DFT results

Task: estimate the DFT-r2SCAN result for CaTlInBr4 (space group Cm).
Answer: enthalpy of formation -1.58 eV atom⁻¹

Q: What does AM05 give for Sc3Te2Se (space group P-3m1)?
A: The mean density of states in a window of roughly ±0.2 eV centred on E_F is 0.746 states/eV per atom.

Task: estimate the DFT-HSE06 result for YInAl2N4 (space group I-4).
Answer: calculated minimum vertical band gap 3.448 eV, isotropic shear modulus μ (Hill approximation) 64.94 GPa, VRH-averaged elastic modulus E 172.1 GPa, C11 239.1 GPa, C12 131.5 GPa and C13 144.0 GPa

Q: What does PET-OMat-S (machine-learned potential) give for RbNaIn2Si2 (space group P4mm)?
A: The enthalpy of formation is 0.06 eV atom⁻¹.

Task: estimate the AM05 result for CuAl2-type Ta2Ni.
Answer: cell volume per atom 15.2 Å³/atom
In the lab, Ta2Ni (I4/mcm) shows a volume of 15.69 Å³/atom (diffraction).

Task: estimate the Tersoff (force field) result for silicon carbide (space group Imm2) (+0.8% biaxial strain parallel to (100)).
Answer: energy difference ΔE with respect to the unstrained lattice 2.798 meV per atom and average of the two in-plane principal stresses (tension taken as positive) 4.848 GPa

Q: What does DFT-PBEsol give for In7N2P4As (space group R3m) (-2.25% axial strain in the [11-20] direction)?
A: The energy difference ΔE with respect to the unstrained lattice is 3.000 meV per atom and the applied uniaxial stress (σ > 0 for tension) is -1.733 GPa.

Q: What does PET-MAD-S 1.6 (machine-learned potential) give for LiSrAs (space group P4/nmm) (at the lattice parameters of LiSrP)?
A: The frequency of the lowest Γ-point optical mode (negative values denote imaginary frequencies) is 95.63 cm^-1.

Q: What does DFT (LDA) give for Cd2HgS2Te (space group Imm2) (+1.5% biaxial strain in the (010) plane)?
A: The calculated bandgap energy is 0.00 eV.

Q: What does GAM give for BaSn2 (space group P-3m1)?
A: The frequency of the lowest Γ-point optical mode (negative values denote imaginary frequencies) is 68.67 cm^-1.

Q: What does DFT (LDA) give for Rb2SeO2F4 (space group I4/mmm)?
A: The calculated minimum vertical band gap is 2.932 eV.

Task: estimate the DFT-HSE06 result for Ca2GeO4 (space group Fddd) (on the lattice of Sr2GeO4).
Answer: calculated minimum vertical band gap 4.922 eV

Q: What does DFT-PBEsol give for Ba2CaPbS4 (space group P2/m)?
A: The enthalpy of formation is -1.75 eV atom⁻¹.

Q: What does DFT-r2SCAN give for YSc3Zn4 (space group P4/mmm)?
A: The mass per unit volume is 5.160 g/cm3, the average distance from each atom to its closest neighbor is 2.906 Å, the a is 4.791 Å, the lattice parameter c is 6.804 Å and the average distance from the Zn site to its 14 nearest neighbors is 3.134 Å.

Q: What does DFT-PBEsol give for Ba4Pt4Zn3Cd (space group Imm2)?
A: The mean density of states in a window of roughly ±0.4 eV centred on E_F is 0.455 states/eV per atom, the Γ-point frequency of the computational cell's topmost phonon branch is 199.9 cm^-1 and the energy of mixing ΔE_mix (reference states: BaPtZn and BaPtCd, both in space group P63/mmc) is 4.577 meV per atom.

Q: What does DFT-HSE06 give for PbB2SnO6 (space group R-3)?
A: The enthalpy of formation is -2.02 eV atom⁻¹.

Task: estimate the PBEsol+D3 result for ordered Ge0.5Si0.5C (space group P-6m2) (at 3 GPa).
Answer: cell volume per atom 13.4 Å³/atom

Q: What does PET-OMat-S (machine-learned potential) give for YInCu2Te4 (space group P2/m) (remark: without LO-TO splitting)?
A: The highest Γ-point phonon frequency is 165 cm^-1.

Q: What does HSEsol give for SrMgAg2Si2 (space group P-3m1)?
A: The K_0 is 69 GPa.

Q: What does DFT-PBEsol give for In6P3NSb2 (space group P3m1)?
A: The K_0 is 59 GPa.

Task: estimate the DFT-r2SCAN result for CdNiSnSe4 (space group I-4) (at the lattice parameters of CdZnSnSe4) (remark: doubtful: the run may have ended in a false, metastable or unconverged electronic or spin state).
Answer: mean density of states in a window of roughly ±0.2 eV centred on E_F 0.562 states/eV per atom and spin polarisation in the vicinity of the Fermi level -99.94 %

Q: What does DFT-r2SCAN give for NbHf2SiC4 (space group P3m1) (at the lattice parameters of NbTi2SiC4)?
A: The mean density of states in a window of roughly ±0.2 eV centred on E_F is 0.345 states/eV per atom.

Q: What does DFT-HSE06 give for Lu3Ni2Au (space group P4/mmm)?
A: The cell volume per atom is 19.3 Å³/atom.

Q: What does DFT-PBEsol give for CaCu2Ga3 (space group P6/mmm)?
A: The room-temperature resistivity is 10.7 uOhm cm.

Q: What does CAM-B3LYP give for GaAl2B2Sb5 (space group R3m)?
A: The calculated bandgap energy is 2.64 eV.

Q: What does DFT-r2SCAN give for CsLiTiF6 (space group P312) (remark: without LO-TO splitting)?
A: The highest Γ-point phonon frequency is 614 cm^-1.

Q: What does WC give for Ti3Ga2 (space group R-3m)?
A: The total magnetic moment per atom is 0.20 μB/atom.

Task: estimate the HISS result for V2MoFe (space group Fm-3m).
Answer: calculated bandgap energy 0.00 eV

Task: estimate the PET-OMat-S (machine-learned potential) result for TiIrFeGe (space group I-4m2).
Answer: cell volume per atom 13.6 Å³/atom

Task: estimate the DFT-r2SCAN result for Al7NAs6 (space group R3).
Answer: electron effective mass m* 0.31 m₀

Task: estimate the DFT-r2SCAN result for trigonal silver dicyanamide (remark: without LO-TO splitting).
Answer: highest Γ-point phonon frequency 2391 cm^-1

Q: What does DFT-PBEsol give for BaInGa2Ge (space group Imm2)?
A: The enthalpy of formation is -0.40 eV atom⁻¹.